Computed values

Formula  Symmetry  System  expt.  Method  Remark  Result
Ge7S5SeTe  R3m, no. 160  -  -  MACE-MPA-0 (machine-learned potential)  without LO-TO splitting  highest zone-center phonon frequency 262 cm-1
A15 Cr3Ge  -  +1% uniaxial strain along [111]  -  LDA  -  density of states within about 0.2 eV of the Fermi level 0.759 states/eV per atom
InB5AsSb5  P3m1, no. 156  -  -  r2SCAN  -  density 5.990 g/cm³; mean distance to the nearest neighbour 2.269 Å; lattice constant a 3.795 Å; lattice constant c 18.95 Å; mean distance from the B site to its 4 nearest neighbours 2.294 Å
Ca2TiBiO6  R3  -  -  MS2  -  density of states within about 0.2 eV of the Fermi level 0.324 states/eV per atom
YScS  P4/nmm, no. 129  -  -  SG4  -  formation energy -1.19 eV/atom
Pt5Cd  Cmmm, no. 65  -  -  SevenNet-l3i5 (machine-learned potential)  -  lowest optical phonon at the zone centre (negative if imaginary) 73.04 cm⁻¹
Cu6Fe2SnS8  P-4m2, no. 115  -  volume 18.22 Å³/atom (diffraction)  PET-OMat-S (machine-learned potential)  not the ground state  volume 17.9 Å³/atom
CsB3S5  P1, no. 1  -3% uniaxial strain along [100]  -  PBEsol  -  mean electron effective mass 1.03 m_e